DFT results

We ran PBEsol on layered perovskite La2Li2O10Ti3 (under biaxial strain of +1% in the (110) plane) and found that its ΔE vs. the undeformed cell is 1.477 meV/atom and its average in-plane stress (tensile positive) is 2.380 GPa.
In experiments on GeTe (R3m) at ambient pressure, a = 4.162, c = 10.672 Å (polycrystal, 295 K, XRD). In experiments on GeTe (rhombohedral, R3m) at ambient pressure, the density is 6.19 g/cm³. We ran r²SCAN on α-GeTe (R3m) (at a pressure of 1.5 GPa) and found that its a-axis lattice constant is 4.158 Å, its unit-cell parameter c is 10.72 Å, its density is 6.215 g/cm3, its mean nearest-neighbor separation is 2.805 Å, its smallest first-neighbour distance of germanium is 2.805 Å and its maximum distance from Ge to its first-shell neighbors is 3.204 Å.
We ran PBE+D3(BJ) on CaCl4Mg (C2/m) (-1% [010] uniaxial strain) and found that its a-axis lattice constant is 13.37 Å, its cell length b is 3.798 Å, its unit-cell parameter c is 6.721 Å, its density is 2.307 g/cm3, its mean nearest-neighbor separation is 2.551 Å and its smallest first-neighbour distance of chlorine is 2.501 Å.
In experiments on InLiO2 (I41/amd), the optical gap is 4.0 eV (from a Tauc plot, at an unstated temperature, by diffuse reflectance, on a powder). When InLiO2 (P-6m2) is calculated with GW (G0W0@PBE), the calculated bandgap energy is 1.55 eV.
When NbP (I41md) (at a pressure of 2.5 GPa) is calculated with MACE-MPA-0 (machine-learned potential), the lowest zone-center optical phonon frequency (negative if imaginary) is 143.3 cm^-1.
We ran PBEsol on VMn2Sn (Fm-3m) and found that its enthalpy of formation is -0.06 eV per atom.
We ran LDA on GeN4SiSn (P21/m) (under biaxial strain of -2% in the (001) plane) and found that its maximum distance from Sn to its first-shell neighbors is 2.023 Å and its strain along the (001) plane normal is 1.746 %.
We ran HSE06@PBE on La3O8Re (Cmcm) and found that its calculated bandgap energy is 3.40 eV.